Simulation summary

HfPt2S3Se3 (P3m1), neutral S-on-Pt antisite (next to 6 S), 36-atom cell, from the pure elements / LDA (remark: doubtful: it includes the strain energy of another functional's geometry) / formation energy E$_f$: 2.3 eV
Ba$_2$GeTe$_4$ (P2$_1$/m) / r2SCAN / B$_0$: 24 GPa
ReRb$_2$I$_6$ (Fm$\bar{3}$m) / SevenNet-l3i5+D3(BJ) (machine-learned potential) (remark: not the ground state) / ΔE$_f$: -1.0 eV/atom
V$_2$Nb$_4$CN$_5$ (P3m1), neutral oxygen interstitial ($\mathrm{O_{i}}$), relative to the pure elements, supercell of 48 atoms / PBEsol / formation energy E$_f$: 3.5 eV
GaNiIr$_2$ (Fm$\bar{3}$m) / optB88-vdW / near-Fermi-level density of states (DOS, window half-width ≈ 0.4 eV): 1.002 states/eV per atom / spin polarisation in the vicinity of the Fermi level: -17.64 % / largest single-site spin moment (m$_{max}$): 0.722 μB
CaLi$_2$Br$_4$ (110) (C2/m), 16.2 Å thin film / r2SCAN+D3(BJ) / ionization potential (IP): 7.3 eV
Nb$_2$Li$_6$PO$_6$ (P1), small pair separation / WC (remark: doubtful: it includes the strain energy of another functional's geometry) / pair association energy (negative favors association): -0.409 eV
Cd$_5$S$_4$Se (R$\bar{3}$m) / r2SCAN / calculated max. energy gap near E$_F$: 0.309 eV / calculated ε(lowest unoccupied) − ε(highest occupied): 0.309 eV
Mo$_2$TaTi$_2$ (R$\bar{3}$m), neutral tantalum antisite on the titanium site ($\mathrm{Ta_{Ti}}$), simulation box of 35 atoms / r2SCAN / average displacement of first-nearest-neighbor atoms away from the defect site: 0.007 Å / maximum host-atom displacement Δr$_{max}$: 0.015 Å
Mn$_3$NaO$_6$ (C2/m), phosphorus incorporated on the oxygen sublattice ($\mathrm{P_{O}}$) (site 1 of 2), 1 in every 18 substituted / PBEsol / net spin magnetization integrated over the cell: 25 μB / largest single-site spin moment (m$_{max}$): 2.513 μB
Cu$_3$SmBa$_2$O$_6$ (P4/mmm), chlorine incorporated on the oxygen sublattice ($\mathrm{Cl_{O}}$) (5-fold site), 1 in every 24 substituted / MS-B86bl / largest single-site spin moment (m$_{max}$): 5.019 μB
NiPt$_2$Ti$_3$Si$_3$ (Imm2) / PBEsol / volume per atom: 16 Å³/atom
CrSi$_4$P$_4$ (P1), lead incorporated on the phosphorus sublattice ($\mathrm{Pb_{P}}$) (site 1 of 4), 1 in every 16 substituted / PBEsol+DMFT / maximum dynamically screened moment of a d shell in the paramagnetic state: 2.514 μB / largest equal-time local magnetic moment of any d shell: 2.912 μB
AlAuTa$_2$ (110) (P4/mmm), 4.0 Å thin film / r2SCAN+rVV10 (remark: doubtful: it includes the strain energy of another functional's geometry) / surface energy: 2.3 J/m²
AgAsSe (Pnma) / PBEsol / ΔE$_f$: 0.0 eV/atom
Bi$_2$AuSb (R$\bar{3}$m), neutral missing bismuth atom ($\mathrm{v_{Bi}}$), relative to the pure elements, supercell of 28 atoms / PBEsol / formation energy E$_f$: 1.1 eV
SrZn2F6 (P-31m), neutral Zn vacancy, 27-atom cell / r2SCAN+D4 / net spin magnetization integrated over the cell: 2 μB / largest single-site spin moment (m$_{max}$): 0.195 μB
FeTeSe (P2/m) / r2SCAN / length of lattice vector a: 5.065 Å / b: 3.744 Å / unit cell dimension c: 6.021 Å
Ga$_6$Ti$_5$Hf (Immm), neutral missing gallium atom ($\mathrm{v_{Ga}}$) (next to 4 Ga, 2 Hf and 6 Ti), simulation box of 36 atoms / PBEsol / near-Fermi-level density of states (DOS, window half-width ≈ 0.4 eV): 0.757 states/eV per atom
La2IrPd (Fm-3m), (110) surface, 10.1 Å film / PBEsol+DMFT / maximum dynamically screened moment of a d shell in the paramagnetic state: 0.007 μB / largest equal-time local magnetic moment of any d shell: 0.738 μB / quasiparticle mass enhancement 1/Z: 1.002
Ga$_2$TeSe (P6$_3$mc) / evGW0@r2SCAN / calculated electronic band gap: 1.6 eV [expt.: GaTe0.5Se0.5 (alloy, monoclinic, C2/m): band gap = 1.8 eV (nanostructure, photoluminescence)]
Hf2VSnSe8 (P2/m), sheet, 1 layer / r2SCAN+D3(BJ) (remark: not the ground state; doubtful) / cleavage energy: 0.3 J/m²
ZnHgCd$_2$S$_4$ (P$\bar{4}$m2), neutral missing zinc atom ($\mathrm{v_{Zn}}$), relative to the pure elements, supercell of 32 atoms / PET-MAD-S 1.6 (machine-learned potential) / formation energy E$_f$: 4.2 eV
CsHS (cesium bisulfide) (I4/m), (101)-oriented surface, 12.0 Å thin film / AM05 / electron affinity χ: 0.4 eV
Ga$_7$AsSb$_6$ (Imm2), tellurium incorporated on the antimony sublattice ($\mathrm{Te_{Sb}}$) (site 3 of 3), 1 in every 12 substituted / SCAN+rVV10 (remark: doubtful: it includes the strain energy of another functional's geometry) / substitutional energy: 0.3 eV
HFeO$_2$ (P1) / r2SCAN+rVV10 / largest single-site spin moment (m$_{max}$): 3.944 μB [expt.: HFeO2 (α (goethite), Pnma): ordered moment = 4 μB (for Fe)]
AlVF$_5$ (001) (Immm), 11.3 Å thin film / r2SCAN+D3(BJ)-ATM / calculated electronic band gap: 1.5 eV
Hf2Si, (10-10) film, about 12 Å thick / PBEsol / length of lattice vector a: 3.681 Å / b: 7.225 Å / mean nearest-neighbor separation: 2.697 Å / height difference Δz between the highest and lowest atoms: 10.83 Å
GaNiPtSc (11$\bar{2}$0) (P6$_3$mc), 10.4 Å thin film / r2SCAN / surface energy: 1.6 J/m²
RhPt2Al3 (P4/mmm), (110) surface, 8.2 Å film / PET-OMAD-S (machine-learned potential) / surface energy: 1.5 J/m²
Ga$_4$PAs$_3$ (Pm), neutral arsenic antisite on the phosphorus site ($\mathrm{As_{P}}$) (site 2 of 2), relative to the pure elements, supercell of 32 atoms / PBEsol / formation energy E$_f$: 0.2 eV
Zn$_2$BeSe$_2$Te (11$\bar{2}$0) (P3m1), 9.9 Å thin film / r2SCAN / calculated E$_g$^dir: 2.453 eV